Calculations on Ca2Mn3O5 [#65] with PBE+U yield an E_f of -2.27 eV per atom.

Calculations on LiNb2O5 [Pmmn] with PBE+D3(BJ) yield an E_f of -2.48 eV per atom.

Calculations on ZrNiGe2Si2 [#5] with MACE-MPA-0 (machine-learned potential) yield an E_f of -0.14 eV per atom.

Calculations on CaAgCoAs2 [I-4m2] with AM05 (remark: doubtful: it includes the strain energy of another functional's geometry) yield an E_f of -0.32 eV per atom.

Calculations on AlB7P8 [#187] with PBE+D3(BJ) yield an E_f of 0.30 eV per atom.

Calculations on MgZn4S5 [#160] with PET-OMat-S (machine-learned potential) yield an E_f of -0.93 eV per atom.

Calculations on Ga5P4Sb [#44] with PET-MAD-S 1.6 (machine-learned potential) yield an E_f of -0.43 eV per atom.

Calculations on K2MgSnF6 [#12] with RPBE (remark: doubtful: it includes the strain energy of another functional's geometry) yield an E_f of -2.74 eV per atom.

Calculations on Cs2Nb2I3Br3 [#38] with SevenNet-l3i5 (machine-learned potential) yield an E_f of -1.06 eV per atom.

Calculations on W6Co2Ni4B [#227] with GGA-PBE yield an E_f of -0.08 eV per atom.

Calculations on NbCo2Al [#123] with GGA-PBE (remark: doubtful: it includes the strain energy of another functional's geometry) yield an E_f of -0.24 eV per atom.

Calculations on Cs4BiNbCl12 [#166] with PET-OMat-S (machine-learned potential) yield an E_f of -1.77 eV per atom.

Calculations on high tridymite (SiO2) with rVV10 yield an E_f of -2.85 eV per atom. In experiments on SiO2 (alpha, P3121), the formation enthalpy is -910.94 kJ/mol (298 K).

Calculations on Ga2Al2N3P [#6] with PBEsol+D3 (remark: doubtful: it includes the strain energy of another functional's geometry) yield an E_f of -0.68 eV per atom.

With MACE-MPA-0+D3(BJ) (machine-learned potential), we obtain for Hf2ZrSSe5 [#156] an E_f of -1.42 eV per atom.

Calculations on WMo3 [P2/m] with MACE-MPA-0 (machine-learned potential) yield an E_f of 0.00 eV per atom.

Calculations on Ba2ZrTiO6 [#123] with GGA-PBE yield an E_f of -3.18 eV per atom.

With MACE-MPA-0 (machine-learned potential), we obtain for ZrSi4C4Sn [Imm2] an E_f of 0.02 eV per atom.

With GGA-PBE, we obtain for MgCuO2 [#38] an E_f of -1.58 eV per atom.

Calculations on Eu2Fe15Ga2C3 [#166] with PBE+U yield an E_f of 0.00 eV per atom.

Calculations on ZnSnO2 [#99] with SevenNet-l3i5+D3(BJ) (machine-learned potential) yield an E_f of -1.17 eV per atom.

Calculations on Hf2ZrTiO8 [#121] with GGA-PBEsol yield an E_f of -3.49 eV per atom.

With r²SCAN, we obtain for Nb2Mo3Co3 [#38] (remark: doubtful: it includes the strain energy of another functional's geometry) an E_f of 0.30 eV per atom.

Calculations on IrPdGe [#194] with GGA-PBE (remark: doubtful: it includes the strain energy of another functional's geometry) yield an E_f of -0.05 eV per atom.

Calculations on Mo2S2SeTe [P3m1] with SevenNet-l3i5 (machine-learned potential) (remark: doubtful: it includes the strain energy of another functional's geometry) yield an E_f of -0.61 eV per atom.

With LDA, we obtain for PdNi3Ag2Sn2 [#6] (remark: doubtful: it includes the strain energy of another functional's geometry) an E_f of -0.06 eV per atom.

With GGA-PBE, we obtain for WTiO4 [Cmmm] (remark: doubtful: it includes the strain energy of another functional's geometry) an E_f of -2.39 eV per atom.

Calculations on TiV2Ir5 [#72] with GGA-PBE yield an E_f of -0.52 eV per atom.

With PET-OMat-S (machine-learned potential), we obtain for PdNi6AuIn4 [#25] an E_f of -0.07 eV per atom.

Calculations on KTaO3 [#62] with LDA yield an E_f of -2.88 eV per atom. Measurements on KTaO3 (perovskite, Pm-3m) find a formation enthalpy of -1408 kJ/mol (powder, calorimetry).

Calculations on Ag3PS4 [#121] with r²SCAN yield an E_f of -0.26 eV per atom.

Calculations on CSnO4 [#4] with LDA (remark: doubtful: it includes the strain energy of another functional's geometry) yield an E_f of -1.54 eV per atom.